Calculated properties

We ran r²SCAN+rVV10 on Sr2F5 [R-3m] and found that its modulus of rigidity is 37 GPa and its Young modulus is 96 GPa.

When Zr8GeSi7 [P-1] is calculated with r²SCAN, the modulus of rigidity is 95 GPa and the Young modulus is 235 GPa.

When ZnBe2S3 [Fdd2] is calculated with r²SCAN+rVV10, the modulus of rigidity is 55 GPa and the Young modulus is 138 GPa.

When HfZr2N3 [P-3m1] is calculated with r²SCAN+rVV10, the modulus of rigidity is 164 GPa and the Young modulus is 411 GPa.

We ran r²SCAN on ZrCuGeAs [P4/nmm] and found that its modulus of rigidity is 77 GPa and its Young modulus is 191 GPa.

We ran r²SCAN+U on Ba5SrLa2Fe4O15 [Cc] and found that its modulus of rigidity is 46 GPa and its Young modulus is 119 GPa.

We ran GGA-PBEsol on Mg5Ag3 [I4/mcm] and found that its modulus of rigidity is 32 GPa and its Young modulus is 81 GPa.

We ran r²SCAN on Ag3NbSe4 [P-43m] and found that its modulus of rigidity is 10 GPa and its Young modulus is 27 GPa.

When beta-lutetium disilicate is calculated with r²SCAN, the modulus of rigidity is 70 GPa and the Young modulus is 184 GPa. Experiment gives it a Young's modulus of 198 GPa (beta (type C), ceramic, 300 K, nanoindentation).

We ran r²SCAN on Zr3GaC [Cmcm] and found that its modulus of rigidity is 94 GPa and its Young modulus is 230 GPa.

We ran r²SCAN on AlB2-type ytterbium disilicide and found that its modulus of rigidity is 40 GPa and its Young modulus is 103 GPa.

When cubic Na3SbSe4 [I-43m] is calculated with r²SCAN+rVV10, the modulus of rigidity is 6 GPa and the Young modulus is 18 GPa.

We ran r²SCAN+U on Ba16Mn7SnO32 [C2/m] and found that its modulus of rigidity is 55 GPa and its Young modulus is 141 GPa.

When BaNd2Sc2O7 [P42/mnm] is calculated with r²SCAN+rVV10, the modulus of rigidity is 77 GPa and the Young modulus is 197 GPa.

When Rb2NbF6 [P-3m1] is calculated with r²SCAN, the modulus of rigidity is 15 GPa and the Young modulus is 39 GPa.

We ran r²SCAN+rVV10 on La3RhSn2 [Pnma] and found that its modulus of rigidity is 20 GPa and its Young modulus is 52 GPa.